First-principles data

Compound; Space group; Case; Theory; Theoretical bandgap [eV]; measured
Rb2AgPO4; P21/m, monoclinic; at 3 GPa; GGA-PBE; 2.44; -
ordered In0.5Ga0.25Al0.25P; P-4m2, tetragonal; -; B3PW91; 2.44; In0.5Ga0.25Al0.25P (alloy, F-43m): band gap = 2.25 eV (disordered alloy, at direct-indirect crossover composition)
ScInN2; C2/m; -; GGA-PBE; 1.50; -
ordered WS1.5Se0.5; P-3m1, trigonal; -; PBE0@PBE; 1.76; -
In2Ga4P5As; Cm, monoclinic; -2.4% uniaxial strain along [100]; HSE06@PBE; 1.49; -
rhombohedral LaOF; -; -; HSE; 6.02; -
Sc2H3P3O9; P63/m; +1.2% biaxial strain in the (0001) plane; HSE03; 6.33; -
marcasite-type FeSe2; -; -1% biaxial strain in the (010) plane; B3LYP; 1.94; unstrained FeSe2 (Pnnm): band gap = 0.9 eV
Sn2CS; P63/mmc, hexagonal; -; DFT-LDA; 0.00; -
LiAgTa2O6; R3, rhombohedral; -; GGA-PBE; 2.39; -
BN; P-6m2, hexagonal; -; HSE06@PBE; 5.64; optical gap = 6.04 eV (deep-UV cryogenic micro-photoluminescence of the exciton)
PbSiGe2; P3m1, trigonal; -1.5% uniaxial strain along [0001]; DFT-LDA; 0.00; -
AuLiBrI; P3m1; -; DFT-LDA; 0.50; -
SnTi2TeS2Se3; -; sheet; GGA-PBE; 0.00; -
MgCo3O4; Pmm2, orthorhombic; at 10 GPa; GGA-PBEsol; 0.00; -
TaVO5; Pm, monoclinic; on the lattice of TaNbO5; HSE06+D3(BJ); 1.57; -
BiF3; Pnma, orthorhombic; -; GGA-PBEsol; 4.52; -
α-Si3N4; P31c; -0.75% biaxial strain in the (0001) plane; GFN1-xTB (tight binding); 4.92; unstrained Si3N4 (P31c): optical gap = 5.6 eV (powder, diffuse reflectance edge)
ZrSnS4; P2/m, monoclinic; at 1.5 GPa; DFT-LDA; 0.00; -
AuZn3; Pm-3m; -; rSCAN; 0.00; AuZn3 (primitive cubic, Pm-3n): band gap = 0 eV (a metal, no gap)
Zr2InS3; P-3m1, trigonal; at 1 GPa; r²SCAN; 0.00; -
ordered Ga0.5Al0.5N; P4/mmm, tetragonal; -; HSE06@PBE; 2.35; -
VNbCB; R3m, rhombohedral; +1% uniaxial strain along [0001]; GGA-PBE; 0.00; -
WSe3; P4/ncc, tetragonal; -; HSE; 0.67; -
cubic Mg2Sn; -; on the lattice of Mg2Pb; AM05; 0.00; unstrained Mg2Sn (antifluorite, Fm-3m): band gap = 0.21 eV (298 K)
wurtzite GaAs; P63mc; +4.5% shear strain between [11-20] and [1-100]; rSCAN; 0.74; unstrained GaAs (phase not stated): band gap = 1.4 eV (direct, absorption edge)
GeS; -; sheet, +1.2% uniaxial strain in its plane, at right angles to a shortest lattice vector; DFT-LDA; 1.22; -
Cs3CuS; P63/mmc, hexagonal; -; GGA-PBE; 1.74; -
CuGaO2; Pna21; -1.5% biaxial strain in the (100) plane, other dimensions held; HSE; 1.29; unstrained CuGaO2 (Pna21): band gap = 1.47 eV (powder, diffuse reflectance absorption edge)
ordered Mg0.25Zn0.75O; P3m1, trigonal; +1.6% biaxial strain in the (0001) plane, other dimensions held; HSE06@PBE; 2.92; Mg0.25Zn0.75O (alloy, wurtzite, P63mc): band gap = 3.8 eV (film, 300 K, optical absorption)
bcc Ag; -; -; PBE+D2; 0.00; Ag (Fm-3m): band gap = 0 eV (a metal, no gap)
CrTi5ZrN7; I4mm, tetragonal; -; GGA-PBEsol; 0.00; -